First-principles data

GGA-PBEsol predicts that monoclinic GeSi4C [Cm] has a lattice parameter a of 12.05 Å, a length of lattice vector b of 3.562 Å, a c-axis length of 5.136 Å, a ρ_calc of 3.275 g/cm3, an average nearest-neighbor distance of 2.082 Å and an interaxial angle β in the conventional cell of 115.0 degrees.

SevenNet-0 (machine-learned potential) gives SnSiO4 [C2] an E_form of -2.07 eV/atom.

GGA-PBE gives an Ag_Zn center in trigonal zinc silicon nitride [P3m1] (Ag doping level: 11.1%) (remark: doubtful: the moment doesn't fit the electron count, so bands are partly filled on this k-mesh) a net spin magnetisation per cell of 0.798 μB and a largest local spin magnetic moment μ_spin of 0.153 μB.

GGA-PBE gives hexagonal PbMgLi2 (0001) [P63/mmc] (8.6-Å-thick slab) (remark: doubtful: it includes the strain energy of another functional's geometry) a surface formation energy of 0.28 J/m^2.

HSEsol predicts that an ultrathin sheet of cadmium(II) chloride has an E_vac − E_CBM of 3.86 eV.

optB86b-vdW gives a (001) slab of NbTa2Ge6 (film thickness ca. 14 Å, {0001} surface in the underlying hexagonal setting) a computed E_gap of 0.00 eV.

WC predicts that aragonite-type lead carbonate (010) (7.7-Å-thick slab) has a surface formation energy of 0.56 J/m^2.

PBE0@PBE gives the (11-20) surface of CdZnS2 [R3m] (4.0 Å film) a computed minimum vertical band gap of 4.145 eV.

rVV10 predicts that TaNb3S8 [P-3m1] has a bulk modulus B0 of 46 GPa.

HSE06@PBE gives a sheet of In2Se5 a computed E_gap of 1.97 eV.

GGA-PBE predicts that rock-salt magnesium selenide (110) (5.8-Å-thick slab) has an ionization potential (IP) of 4.55 eV.

HSE predicts that an In_Zn center (site 2 of 3) in trigonal Zn3MgO4 [P3m1] (In doping level: 16.7%) (remark: doubtful) has a net spin magnetisation per cell of 0.440 μB and a largest local spin magnetic moment μ_spin of 0.108 μB.

r²SCAN predicts that trigonal TaCr3CN3 (11-20) [P3m1] (5.5-Å-thick slab) (remark: doubtful) has a surface formation energy of 2.44 J/m^2.

PET-OMat-S (machine-learned potential) gives ε-SnCu3 (001) [Pmmn] (9.6-Å-thick slab) a surface formation energy of 0.76 J/m^2.

GGA-PBE gives a neutral Ge-on-Pd antisite in PdGa2Al2Ge [R3m] (24-atom cell) a N(E) within ~0.4 eV of EF of 0.318 states/eV per atom.

GGA-PBEsol predicts that cubic scandium mononitride (110) (11.1-Å-thick slab) has an average nearest-neighbor distance of 2.157 Å, a film thickness (nucleus to nucleus) of 9.293 Å and a shortest interatomic distance d_min of 2.103 Å.

GGA-PBEsol gives a Te_Bi^{0} center in a sheet of BiSbSeTe2 (relative to the pure elements, supercell of 20 atoms) an E_form of 1.20 eV.

GGA-PBEsol gives monoclinic BaNCSI [P21/m] an electron effective mass m* of 1.12 m₀.

GGA-PBE predicts that the (0001) surface of Fe2O3 [R-3c] (6.6 Å film) (remark: doubtful: it includes the strain energy of another functional's geometry) has a surface formation energy of 1.10 J/m^2. In experiments on Fe2O3 (haematite, R-3c), the mean surface energy is 1.357 J/m² (surface free energy in vacuo).

B3LYP predicts that trigonal Ge7Si [P3m1] has a computed largest spacing between adjacent energy levels near the Fermi level of 1.204 eV and a computed HOMO-LUMO energy gap ΔEHL of 1.204 eV.

PBE+D3 gives the (11-20) surface of LaAgO2 [R-3m] (7.7 Å film) an E_vac − E_CBM of 1.84 eV.

GGA-PBE predicts that C49 titanium disilicide (001) [Cmcm] (7.2-Å-thick slab) has an electron work function of 4.44 eV. In experiments on TiSi2 (Fddd), the work function is 3.95 eV.

TPSS gives spinel CuCo2S4 (remark: doubtful: it includes the strain energy of another functional's geometry) an E_form of -0.39 eV/atom.

GGA-PBEsol predicts that tetragonal RuTiGe (001) [P4/nmm] (12.1-Å-thick slab) has a surface formation energy of 1.04 J/m^2.

PET-OMat-S (machine-learned potential) gives a V_Si^{0} center (site 1 of 2) in orthorhombic ScGdSi2 [Amm2] (relative to the pure elements, supercell of 28 atoms) an E_form of 2.21 eV.

SCAN predicts that monoclinic Al6PtNi3Ru2 [Cm] (remark: doubtful: it includes the strain energy of another functional's geometry) has an excess enthalpy over a mechanical mixture of Cmmm RuNi2Al3 and Cmmm RuPt2Al3 of -3.734 meV per atom.

DFT-LDA gives tetragonal AlBSb2 [P-4m2] (remark: doubtful: so small a gap may close between the k-points) a computed E_gap of 0.08 eV.

r²SCAN predicts that rhombohedral CuCoTi2Sb2 [R3m] (remark: doubtful) has a N(E) within ~0.2 eV of EF of 0.770 states/eV per atom.

HSE predicts that potassium chloride (110) (15.8-Å-thick slab) has an E_vac − E_CBM of 1.22 eV. Experimentally, KCl (Fm-3m) has an electron affinity of 0.6 eV (published photoelectric threshold minus luminescence-excitation gap).

DFT-LDA gives cubic MnBe3 (111) [Pm-3m] (9.3-Å-thick slab) (remark: doubtful: it includes the strain energy of another functional's geometry) a surface formation energy of 2.77 J/m^2.

r²SCAN predicts that a V_Al^{0} center in rhombohedral GaAlO3 [R3c] (relative to the pure elements, supercell of 40 atoms) has an E_form of 12.98 eV.

GGA-PBE predicts that cubic dititanium carbide has a cell volume per atom of 13.4 A^3/atom.